Simulation summary

1. CaZnOS [P63mc], on the r2SCAN structure: PBE0 calculated band gap 4.73 eV [experimental value: band gap 4.27 eV (powder, diffuse reflectance)]